Simulation summary

[r2SCAN+D3(BJ)] W2V2S5Te3 (P3m1, no. 156), with the lattice vectors of W2Mo2S5Te3: electronic DOS in a window of about ±0.4 eV centered on the Fermi energy = 0.201 states/eV per atom, spin polarisation in the vicinity of the Fermi level = -33.73 %, max. atomic spin moment ms = 0.980 Bohr magnetons
[PET-OMat-S (machine-learned potential)] Ga8N7Sb (I-42m, no. 121): G_VRH = 74.27 GPa, isotropic Young's modulus in the Voigt–Reuss–Hill (VRH) scheme = 187.7 GPa, elastic stiffness coefficient c11 = 205.3 GPa, elastic stiffness coefficient c12 = 95.95 GPa, elastic stiffness coefficient c13 = 101.0 GPa, elastic stiffness coefficient c33 = 185.7 GPa
[PET-OMat-S (machine-learned potential)] Nb2MoRu (Fm-3m, no. 225): mean atomic volume = 16.4 Å3/atom
[HSE06] FeNi5As (P4/mmm): total magnetic moment per atom = 0.74 μB/atom
[PET-OMat-S (machine-learned potential)] YCr3Ni2 (P6/mmm, no. 191) (remark: without LO-TO splitting): top zone-centre optical mode = 281 cm^-1
[HSE03] Cu8AgAu (P2/m, no. 10): calculated energy gap = 0.00 eV
[r2SCAN] thortveitite-type Sc2Ge2O7 (C2/m), at 9 GPa: lowest photon energy hν with α ≥ 10 μm⁻¹ = 5.755 eV, spectral reflectance at 589 nm = 9.834 %, refractive index at 589 nm = 1.914, imaginary part of the refractive index at 589 nm = 0.000, refractive index at 193 nm = 2.603, imaginary part of the refractive index at 193 nm = 0.530; vs lab value: Sc2Ge2O7 (C2/m) at ambient pressure: refractive index 1.847
[r2SCAN] LaAuZn2Si (Imm2), +2.4% uniaxial strain along [100]: a-axis length = 4.368 Å, b-axis lattice constant = 4.294 Å, unit-cell edge length c = 10.42 Å, crystal density = 8.408 g cm⁻³, average distance from each atom to its closest neighbor = 2.645 Å, min. Au–1NN distance = 2.525 Å
[HISS+SOC] CBr4 (I-42m, no. 121), at 1 gigapascals (remark: doubtful): hole eff. mass (directional harmonic avg.) = 1.438 m_0
[evGW0@r2SCAN] CuAg3Hg2Si2S8 (P1, no. 1), at 0.5 gigapascals: calculated energy gap = 1.37 eV
[PBEsol+SOC] Fe4IrAl5 (P4/mmm): calculated energy gap = 0.00 eV
[PBEsol] La4InGa3O12 (P-1, no. 2): electron effective mass m* = 0.53 m_0
[HSE06] MgMoIr2 (P4/mmm): electronic DOS in a window of about ±0.2 eV centered on the Fermi energy = 0.409 states/eV per atom, ⟨vF⟩ = 7.809 10⁵ m/s
[PBEsol] NaLi2AcP2 (P-3m1, no. 164) (remark: without LO-TO splitting): top zone-centre optical mode = 379 cm^-1
[GW (G0W0@HSE06)] N (P6_3/mmc, no. 194): calculated lowest direct band-gap energy E_dir = 14.13 eV; vs lab value: N2 (Pa-3): optical gap 8.5 eV (film, 6 K, VUV absorption)
[HSE06+D3(BJ)] CH3N3O2S (P-1, no. 2), at 1 gigapascals: calculated energy gap = 5.68 eV
[r2SCAN] Ti3MoRh2 (P-3m1, no. 164) (remark: doubtful: it includes the strain energy of another functional's geometry): formation enthalpy = -0.70 eV per atom
[PBEsol] V3Ru2 (P4/mmm), +2% biaxial strain in the (110) plane (remark: doubtful): E_strained − E_unstrained = 12.58 meV per atom
[SCAN] ordered Ta0.5Nb0.5N (Imm2, no. 44), -2% biaxial strain parallel to (001): calculated lowest direct band-gap energy E_dir = 1.050 eV
[HSE06] L12 Ni3Sn, -1% biaxial strain parallel to (001) (remark: doubtful: the average over energy may be far from the value at the Fermi level itself, and can even change the other way): electronic DOS in a window of about ±0.2 eV centered on the Fermi energy = 0.325 states/eV per atom
[PBEsol] Ti2MnRh2AuGa2 (P-4m2, no. 115), with the lattice vectors of Ti2MnRh2CuGa2: electronic DOS in a window of about ±0.2 eV centered on the Fermi energy = 0.370 states/eV per atom, G_VRH = 81.65 GPa, isotropic Young's modulus in the Voigt–Reuss–Hill (VRH) scheme = 221.3 GPa, elastic stiffness coefficient c11 = 385.4 GPa, elastic stiffness coefficient c12 = 145.2 GPa, elastic stiffness coefficient c13 = 229.2 GPa
[LAK] Ti3Ru4Ni2Al3 (P-3m1), P-3m1 order with 33% unlike pairs (remark: doubtful: it includes the strain energy of another functional's geometry): ΔE relative to the P-3m1 ordered structure (67% unlike pairs) = -14.36 meV per atom
[r2SCAN] Pd5Ag2Te (I4mm, no. 107), under uniaxial strain of +2.4% in the [001] direction, other dimensions fixed: average distance from each atom to its closest neighbor = 2.679 Å, min. Ag–1NN distance = 2.814 Å, maximum distance from Ag to its first-shell neighbors = 2.987 Å
[HSE06] ordered Mg0.5Hg0.5Se (P1, no. 1): a-axis length = 4.307 Å, b-axis lattice constant = 7.380 Å, unit-cell edge length c = 7.436 Å, crystal density = 5.711 g cm⁻³, average distance from each atom to its closest neighbor = 2.599 Å